Computed values

| crystal | space group | method | remark | result | expt. |
|---|---|---|---|---|---|
| BaSrMgIrO6 | F-43m | r2SCAN meta-GGA | - | largest site-resolved magnetic moment 1.10 μ_B; μ$_{0M}$ 0.00 T; energy by which FM order is favored over the best competing order -78 meV per magnetic atom | - |
| trigonal Na$_2$Mn$_3$C$_9$Cl$_8$ | No. 164 | r²SCAN+rVV10 | the magnetic order is undecided | largest site-resolved magnetic moment 4.42 μ_B; μ$_{0M}$ 0.15 T; energy by which FM order is favored over the best competing order -2 meV per magnetic atom | - |
| orthorhombic RbMnCu$_3$As$_2$ | No. 62 | r²SCAN+rVV10 | the magnetic order is undecided | largest site-resolved magnetic moment 3.83 μ_B; μ$_{0M}$ 0.00 T; modulus of the electron spin polarization P(E$_F$) 0.0 %; energy by which FM order is favored over the best competing order 0.0 meV per magnetic atom | - |
| CsZnNiF6 | Imma | r²SCAN+U | - | largest site-resolved magnetic moment 0.95 μ_B; μ$_{0M}$ 0.00 T; energy by which FM order is favored over the best competing order -34.6 meV per magnetic atom | - |
| monoclinic GdLuO$_3$ | No. 8 | r2SCAN meta-GGA | the magnetic order is undecided | largest site-resolved magnetic moment 6.85 μ_B; μ$_{0M}$ 0.40 T; energy by which FM order is favored over the best competing order -2 meV per magnetic atom | - |
| rhombohedral NaMoO$_2$ | No. 166 | r²SCAN+U | - | largest site-resolved magnetic moment 1.76 μ_B; μ$_{0M}$ 0.00 T; energy by which FM order is favored over the best competing order -121 meV per magnetic atom | - |
| tetragonal Mn$_4$Ge | No. 87 | r2SCAN meta-GGA | - | largest site-resolved magnetic moment 3.56 μ_B; μ$_{0M}$ 0.00 T; modulus of the electron spin polarization P(E$_F$) 0.0 %; energy by which FM order is favored over the best competing order -188 meV per magnetic atom | - |
| monoclinic Na$_3$FeO$_4$ | No. 12 | r²SCAN+U | the magnetic order is undecided | largest site-resolved magnetic moment 2.84 μ_B; μ$_{0M}$ 0.45 T; modulus of the electron spin polarization P(E$_F$) 40 %; energy by which FM order is favored over the best competing order -0.3 meV per magnetic atom | - |
| cubic Os$_2$MnGa | No. 225 | r2SCAN meta-GGA | - | largest site-resolved magnetic moment 2.79 μ_B; μ$_{0M}$ 0.00 T; modulus of the electron spin polarization P(E$_F$) 0.0 %; energy by which FM order is favored over the best competing order -25 meV per magnetic atom | - |
| tetragonal GdIr$_4$B$_5$ | No. 81 | r2SCAN meta-GGA | - | largest site-resolved magnetic moment 7.04 μ_B; μ$_{0M}$ 0.00 T; modulus of the electron spin polarization P(E$_F$) 0.0 % | - |
| cubic Na$_3$MnSe$_4$ | No. 217 | r2SCAN meta-GGA | - | largest site-resolved magnetic moment 2.32 μ_B; μ$_{0M}$ 0.00 T; energy by which FM order is favored over the best competing order -21.8 meV per magnetic atom | - |
| triclinic Fe$_3$TiO$_6$ | No. 1 | r²SCAN+U | - | largest site-resolved magnetic moment 3.88 μ_B; μ$_{0M}$ 0.45 T; energy by which FM order is favored over the best competing order -120.2 meV per magnetic atom | - |
| rhombohedral NiMnF$_6$ | No. 148 | PBE+U | - | largest site-resolved magnetic moment 2.62 μ_B; μ$_{0M}$ 0.58 T; energy by which FM order is favored over the best competing order 9 meV per magnetic atom | saturation moment per atom = 0.569 μB (LiSbF6 type, 4.2 K, magnetization vs 1/H) |
| tetragonal NaMn$_2$AsTe | No. 99 | r²SCAN+rVV10 | - | largest site-resolved magnetic moment 3.98 μ_B; μ$_{0M}$ 0.00 T; energy by which FM order is favored over the best competing order -438.9 meV per magnetic atom | - |
| cubic Fe$_3$Sn | No. 221 | r2SCAN meta-GGA | - | largest site-resolved magnetic moment 2.81 μ_B; μ$_{0M}$ 1.65 T; modulus of the electron spin polarization P(E$_F$) 14 %; energy by which FM order is favored over the best competing order 152.1 meV per magnetic atom | Fe3Sn (P63/mmc): ordered moment = 2.2 μB (for Fe, saturation magnetisation), saturation magnetisation = 1.48 T (300 K) |
| KBaFeH6 | F-43m | r2SCAN meta-GGA | the magnetic order is undecided | largest site-resolved magnetic moment 0.89 μ_B; μ$_{0M}$ 0.10 T; modulus of the electron spin polarization P(E$_F$) 100 %; energy by which FM order is favored over the best competing order 1 meV per magnetic atom | - |
| rhombohedral V$_9$O$_8$F$_2$ | No. 166 | r²SCAN+rVV10 | - | largest site-resolved magnetic moment 2.12 μ_B; μ$_{0M}$ 0.18 T; energy by which FM order is favored over the best competing order -425 meV per magnetic atom | - |
| orthorhombic EuMg$_2$Pd | No. 63 | DFT (PBE) | - | largest site-resolved magnetic moment 6.76 μ_B; μ$_{0M}$ 0.00 T; modulus of the electron spin polarization P(E$_F$) 0.0 %; energy by which FM order is favored over the best competing order -6 meV per magnetic atom | - |
| UHf2ZrN4 | R-3m | r2SCAN meta-GGA | the magnetic order is undecided | largest site-resolved magnetic moment 1.60 μ_B; μ$_{0M}$ 0.24 T; modulus of the electron spin polarization P(E$_F$) 18 %; energy by which FM order is favored over the best competing order 0.0 meV per magnetic atom | - |
| Fe3OsO8 | P-3m1 | r²SCAN+U | - | largest site-resolved magnetic moment 3.86 μ_B; μ$_{0M}$ 1.27 T; modulus of the electron spin polarization P(E$_F$) 98 %; energy by which FM order is favored over the best competing order 12 meV per magnetic atom | - |
| tetragonal BaFeSi$_2$O$_6$ | No. 87 | r²SCAN+U | - | largest site-resolved magnetic moment 3.44 μ_B; μ$_{0M}$ 0.00 T; energy by which FM order is favored over the best competing order -15 meV per magnetic atom | - |
| rhombohedral FeSc(BO$_3$)$_2$ | No. 148 | DFT (PBE) | - | largest site-resolved magnetic moment 3.86 μ_B; μ$_{0M}$ 0.00 T; energy by which FM order is favored over the best competing order -17 meV per magnetic atom | - |
| CrSCl | I41md | r²SCAN+rVV10 | - | largest site-resolved magnetic moment 2.79 μ_B; μ$_{0M}$ 0.60 T | - |
| CuCrO(PO4) | C2/c | r²SCAN+U | - | largest site-resolved magnetic moment 2.43 μ_B; μ$_{0M}$ 0.28 T; energy by which FM order is favored over the best competing order -34 meV per magnetic atom | - |
| hexagonal Co$_7$Ga | No. 187 | r2SCAN meta-GGA | - | largest site-resolved magnetic moment 1.93 μ_B; μ$_{0M}$ 1.61 T; modulus of the electron spin polarization P(E$_F$) 60 %; energy by which FM order is favored over the best competing order 123 meV per magnetic atom | - |
| orthorhombic Li$_5$Sn | No. 71 | r2SCAN meta-GGA | - | largest site-resolved magnetic moment 0.10 μ_B; μ$_{0M}$ 0.09 T; modulus of the electron spin polarization P(E$_F$) 38 %; energy by which FM order is favored over the best competing order 8 meV per magnetic atom | - |
| rhombohedral CoCr$_3$O$_6$ | No. 148 | r²SCAN+U | - | largest site-resolved magnetic moment 2.40 μ_B; μ$_{0M}$ 0.00 T; energy by which FM order is favored over the best competing order -45 meV per magnetic atom | - |
| monoclinic MnFeO$_3$ | No. 5 | r²SCAN+U | - | largest site-resolved magnetic moment 3.90 μ_B; μ$_{0M}$ 0.00 T; energy by which FM order is favored over the best competing order -135 meV per magnetic atom | - |
| tetragonal Ni$_7$Cu$_3$Te$_2$ | No. 115 | DFT (PBE) | - | largest site-resolved magnetic moment 0.23 μ_B; μ$_{0M}$ 0.00 T; modulus of the electron spin polarization P(E$_F$) 0.0 %; energy by which FM order is favored over the best competing order 0.0 meV per magnetic atom | - |
| monoclinic MnFeO$_2$ | No. 12 | r²SCAN+U | - | largest site-resolved magnetic moment 4.23 μ_B; energy by which FM order is favored over the best competing order -69.3 meV per magnetic atom | - |
| monoclinic NaMnF$_4$ | No. 12 | r²SCAN+U+rVV10 | the magnetic order is undecided | largest site-resolved magnetic moment 3.25 μ_B; μ$_{0M}$ 0.61 T; energy by which FM order is favored over the best competing order 0.0 meV per magnetic atom | NaMnF4 (P21/c): ordered moment = 3.52 μB (for Mn, 4 K, neutron powder diffraction) |
| tetragonal CoSe | P4/nmm | r2SCAN meta-GGA | - | largest site-resolved magnetic moment 1.66 μ_B; μ$_{0M}$ 0.00 T; energy by which FM order is favored over the best competing order -58 meV per magnetic atom | - |